Calculated properties

r²SCAN predicts that Al3Ag3Co in R3m, No. 160 has a lattice constant a of 2.857 Å, a lattice constant c of 46.31 Å, a density of 7.051 g/cm³ and a mean distance to the nearest neighbour of 2.685 Å.
r²SCAN predicts that Ru2La2MgLiSi4 in C222, No. 21 (biaxially strained by +3% in the (001) plane) has a lattice constant a of 6.127 Å, a lattice constant b of 10.73 Å, a lattice constant c of 5.813 Å, a density of 5.417 g/cm³, a mean distance to the nearest neighbour of 2.613 Å and a shortest distance from Mg to its first shell of neighbours of 2.560 Å.
r²SCAN predicts that V2Ti3N4 in C2/m, No. 12 (at 4 GPa) has a lattice constant a of 9.714 Å, a lattice constant b of 2.933 Å, a lattice constant c of 7.343 Å, a density of 5.664 g/cm³, a mean distance to the nearest neighbour of 2.018 Å and a shortest distance from V to its first shell of neighbours of 1.959 Å.
r²SCAN gives MoPO5 in C2/c (at 2 GPa) a lattice constant a of 7.412 Å, a lattice constant b of 7.118 Å, a lattice constant c of 7.287 Å, a density of 4.131 g/cm³, a mean distance to the nearest neighbour of 1.626 Å and a shortest distance from P to its first shell of neighbours of 1.520 Å. Measurements on MoPO5 (P4/n) at ambient pressure find a density of 4.06 g/cm³ (single crystal, directly measured density).
r²SCAN predicts that V2Cu6S4TeSe3 in Cm, No. 8 (biaxially strained by +0.5% in the (001) plane) has a lattice constant a of 13.38 Å, a lattice constant b of 8.014 Å, a lattice constant c of 7.644 Å, a density of 4.790 g/cm³, a mean distance to the nearest neighbour of 2.280 Å and a shortest distance from Se to its first shell of neighbours of 2.338 Å.
r²SCAN predicts that A15 AlMo3 in Pm-3n, No. 223 (+1% uniaxial strain parallel to [111]) has a lattice constant a of 4.957 Å, a density of 8.584 g/cm³, a mean distance to the nearest neighbour of 2.550 Å, a shortest distance from Al to its first shell of neighbours of 2.763 Å, a longest distance from Al to its first shell of neighbours of 2.779 Å and a mean transverse strain of -0.292 %. When unstrained AlMo3 (A15, Pm-3n) is measured, a = 4.95 Å. When unstrained AlMo3 (Pm-3n) is measured, the density is 8.619 g/cm³ (X-ray).
HSE predicts that Al5InAs3P3 in P3m1, No. 156 (at 3 GPa) has a lattice constant a of 3.939 Å, a lattice constant c of 19.36 Å, a density of 3.622 g/cm³, a mean distance to the nearest neighbour of 2.385 Å, a shortest distance from P to its first shell of neighbours of 2.344 Å and a longest distance from P to its first shell of neighbours of 2.388 Å.
r²SCAN+rVV10 gives SnBr2 in Pnma a lattice constant a of 8.566 Å, a lattice constant b of 4.187 Å, a lattice constant c of 10.45 Å, a density of 4.936 g/cm³, a mean distance to the nearest neighbour of 2.813 Å and a shortest distance from Sn to another atom of 2.783 Å. When it is measured, a = 8.394, b = 4.237, c = 10.525 Å (X-ray powder diffraction, on the paper's own axes) and the density is 4.92 g/cm³.
GGA-PBEsol predicts that VMnCoPt in Pmmm (remark: doubtful) has a lattice constant a of 3.596 Å, a lattice constant b of 3.652 Å, a lattice constant c of 3.692 Å, a density of 12.33 g/cm³ and a mean distance to the nearest neighbour of 2.562 Å.
r²SCAN gives Sc4AsS4 in C2/m, No. 12 (+3% uniaxial strain parallel to [100]) a lattice constant a of 12.81 Å, a lattice constant b of 3.701 Å, a lattice constant c of 9.201 Å, a density of 3.402 g/cm³, a mean distance to the nearest neighbour of 2.587 Å and a shortest distance from Sc to its first shell of neighbours of 2.536 Å.
r²SCAN gives Sn2Ge3Se5 in Immm (-1.5% biaxial strain in the (001) plane) a lattice constant a of 4.011 Å, a lattice constant b of 5.710 Å, a lattice constant c of 20.71 Å, a density of 5.952 g/cm³, a mean distance to the nearest neighbour of 2.822 Å and a shortest distance from Ge to its first shell of neighbours of 2.804 Å.
r²SCAN+rVV10 predicts that InB3N2P2 in Pmm2 (-1.5% biaxial strain in the (010) plane) has a lattice constant a of 3.018 Å, a lattice constant b of 6.707 Å, a lattice constant c of 5.426 Å, a density of 3.586 g/cm³, a mean distance to the nearest neighbour of 1.690 Å and a shortest distance from N to its first shell of neighbours of 1.391 Å.
HSE gives CsSnBr3 in P4/mbm (+3% biaxial strain in the (001) plane) a lattice constant a of 8.454 Å, a lattice constant c of 5.823 Å, a density of 3.921 g/cm³, a mean distance to the nearest neighbour of 3.160 Å, a shortest distance from Cs to its first shell of neighbours of 3.973 Å and a longest distance from Cs to its first shell of neighbours of 4.227 Å. When unstrained CsSnBr3 (P4/mbm) is measured, a = 8.179, c = 5.819 Å (270 K, synchrotron X-ray powder diffraction).
r²SCAN gives NiPtSi2 in Pm, No. 6 (biaxially strained by +1.6% in the (001) plane) a lattice constant a of 5.444 Å, a lattice constant b of 3.517 Å, a lattice constant c of 11.48 Å, a density of 9.364 g/cm³, a mean distance to the nearest neighbour of 2.335 Å and a shortest distance from Ni to its first shell of neighbours of 2.261 Å.
r²SCAN gives Ca2VO3 in Immm a lattice constant a of 3.269 Å, a lattice constant b of 4.643 Å, a lattice constant c of 9.773 Å, a density of 4.010 g/cm³ and a mean distance to the nearest neighbour of 2.259 Å.
r²SCAN gives Zr6FeNi in I4/mmm a lattice constant a of 4.577 Å, a lattice constant c of 15.01 Å, a density of 6.991 g/cm³ and a mean distance to the nearest neighbour of 2.870 Å.